DFT results

SnGeO4 (Pnc2) by HSE03 -> computed lowest direct bandgap 2.986 eV
Ba2O6SnTi (No. 225) by GW (G₀W₀@PBE) -> computed lowest direct bandgap 4.231 eV
Al2AsInSb2 (No. 8) by GW (G₀W₀@LDA) -> computed lowest direct bandgap 0.978 eV
N8Si5Zr (No. 82) by HSE06@PBE -> computed lowest direct bandgap 4.636 eV
O6PbSrTi2 (No. 225) by PBEsol0 -> computed lowest direct bandgap 4.124 eV
half-Heusler CoSbZr by TASK -> computed lowest direct bandgap 2.189 eV
silica (No. 56) by LDA -> computed lowest direct bandgap 5.523 eV; vs observed: SiO2 (P42/mnm): optical gap = 8.75 eV (single crystal, 290 K, optical absorption threshold)
CaHgOS (P63mc), +1.6% biaxial strain in the (0001) plane by GW (G₀W₀@PBE) -> computed lowest direct bandgap 1.555 eV
rhombohedral perovskite LAO by HSE06@PBE -> computed lowest direct bandgap 6.060 eV; vs observed: band gap = 5.6 eV (perovskite)
PbGaAlTe4 (I222) by HSE06@PBE (remark: doubtful) -> computed lowest direct bandgap 1.613 eV
cubic perovskite RbZnF3 (Pm-3m), +1% biaxial strain in the (110) plane by GW (G₀W₀@LDA) -> computed lowest direct bandgap 8.668 eV
germanium monosulfide, ultrathin sheet, both in-plane lattice constants changed by +2% by HSE06@PBE -> computed lowest direct bandgap 2.750 eV
Pb3SSe2 (No. 12), biaxially strained by +2.4% in the (001) plane by HSEsol -> computed lowest direct bandgap 0.784 eV
InSbSe2Te (No. 160), biaxially strained by -2% in the (0001) plane by PBE+D3(BJ) (remark: doubtful: the gap is so narrow that the bands may be crossed or inverted) -> computed lowest direct bandgap 0.161 eV
Ge2HfO8Sn (No. 82), ε_[001] = -0.8%, uniaxial by HSE06@PBE -> computed lowest direct bandgap 4.251 eV
HgBiO2 (C2/m) by r2SCAN -> computed lowest direct bandgap 1.407 eV